Calculated properties

HSE06+D3(BJ) run on HfZrTaSe6 (No. 8) finished: computed electronic band gap = 0.00 eV
r2SCAN run on NiAuAg4 (No. 123) finished: density = 9.993 g/cc, mean nearest-neighbour distance = 2.588 Å, lattice constant a = 4.152 Å, cell length c = 6.624 Å, ⟨d⟩ from the Ag site to its 9 NNs = 2.817 Å
PBEsol run on Ni3Au2AgBi2 (No. 38) finished: enthalpy of formation = 0.19 eV/atom
CHGNet 0.3.0 (machine-learned potential) run on Sc3CoPt2 (No. 123), -0.75% (001) biaxial strain finished: energy difference ΔE with respect to the unstrained lattice = 0.032 meV per atom, average in-plane stress (tensile positive) = 0.022 GPa
TASK run on C4Cl6 (No. 12) finished: computed smallest direct gap = 5.152 eV
r2SCAN run on Cs2AgSiBr5Cl (No. 107) finished: density = 4.507 g/cc, mean nearest-neighbour distance = 2.797 Å, lattice constant a = 7.614 Å, cell length c = 10.64 Å, ⟨d⟩ from the Si site to its 6 NNs = 2.543 Å
LDA run on Sc4AgNi2Li (R-3m) (remark: doubtful: it includes the strain energy of another functional's geometry) finished: enthalpy of formation = -0.26 eV/atom
TASK run on V7Ru (No. 139) finished: DOS within ~0.2 eV of EF = 1.036 states/eV per atom
r²SCAN-L run on V4PbC2As (No. 187), at the lattice parameters of V4GaC2As finished: DOS within ~0.2 eV of EF = 0.634 states/eV per atom
SCAN run on Y2Au6Al (No. 12) finished: DOS within ~0.2 eV of EF = 0.351 states/eV per atom
TM run on Ti2FeN (No. 194) (remark: doubtful) finished: enthalpy of formation = -0.91 eV/atom
WC run on InAl3P4 (Amm2), -1% biaxial strain in the (100) plane finished: V/N = 21.7 Å3/atom
r²SCAN+SOC run on InGa2 (No. 139), +3% (001) biaxial strain (remark: doubtful: the k-mesh, or the interpolation on it, may be too coarse) finished: V/N = 21.6 Å3/atom
PBEsol+DMFT run on Re4Fe2PtNi3 (No. 99) finished: largest screened d-shell local moment in the paramagnetic phase = 1.676 μB, maximum equal-time d-shell moment = 2.211 μB
spline MEAM (force field) run on tantalum (Ta) (No. 225) finished: V/N = 19.5 Å3/atom [experimental value: Ta (P-421m): volume = 18.41 Å³/atom (diffraction)]
rVV10 run on TiAsTe4 (No. 10) (remark: doubtful: it includes the strain energy of another functional's geometry) finished: enthalpy of formation = -0.23 eV/atom
r²SCAN+rVV10 run on C9Fe3O9Te2 (No. 2) (remark: doubtful) finished: conduction-band effective mass = 4.94 mₑ
PBEsol run on SiO2 (Cc), -0.75% biaxial strain in the (001) plane finished: computed smallest direct gap = 5.625 eV [experimental value: unstrained SiO2 (P42/mnm): optical gap = 8.75 eV (single crystal, 290 K, optical absorption threshold)]
PET-OMat-S (machine-learned potential) run on YMnSb2 (P4/nmm) finished: enthalpy of formation = -0.53 eV/atom
BEEF-vdW run on Pt2NiAgCo8 (No. 10) finished: computed electronic band gap = 0.00 eV
r2SCAN run on Al3GaBP5 (No. 8) finished: hole effective mass (harmonic mean over directions) = 0.306 mₑ
LDA (VWN) run on Ge3Cl4Br2 (No. 164) finished: conduction-band effective mass = 0.50 mₑ
MACE-MPA-0 (machine-learned potential) run on Rh2RuAl4 (No. 160) finished: polycrystalline shear modulus in the Voigt-Reuss-Hill approximation = 61.88 GPa, VRH-averaged elastic modulus E = 160.7 GPa, stiffness matrix element C11 = 210.1 GPa, stiffness matrix element C12 = 87.14 GPa, stiffness matrix element C13 = 74.90 GPa, stiffness matrix element C33 = 319.0 GPa
rigid-ion Morse (force field) run on karrooite (magnesium dititanate) finished: V/N = 11.7 Å3/atom [experimental value: volume = 11.37 Å³/atom (diffraction)]
LDA run on Ni4Al (No. 87) (remark: doubtful: it includes the strain energy of another functional's geometry) finished: enthalpy of formation = -0.33 eV/atom
HSE06 run on In6Al2O (Fm-3m), on the lattice of Sc6Al2O (remark: doubtful) finished: DOS within ~0.2 eV of EF = 0.330 states/eV per atom
PBEsol run on BaBi2Ga2O7 (No. 155), at the lattice parameters of BaBi2Al2O7 finished: computed smallest direct gap = 3.155 eV
PBEsol run on CdZn3O4 (No. 166) (remark: without LO-TO splitting) finished: top zone-centre optical mode = 501 cm-1
r2SCAN run on Ti2CrIr2NiIn2 (No. 115) (remark: doubtful; without LO-TO splitting) finished: top zone-centre optical mode = 261 cm-1
rVV10 run on Ba4PdCuZn2 (No. 187) finished: lattice constant a = 4.559 Å, cell length c = 16.57 Å, density = 4.733 g/cc, mean nearest-neighbour distance = 3.019 Å
HSE06 run on Nb2Sn3S3Se7 (P3m1) finished: DOS within ~0.4 eV of EF = 0.227 states/eV per atom
r2SCAN run on PbHgSe2 (No. 122) finished: conduction-band effective mass = 0.49 mₑ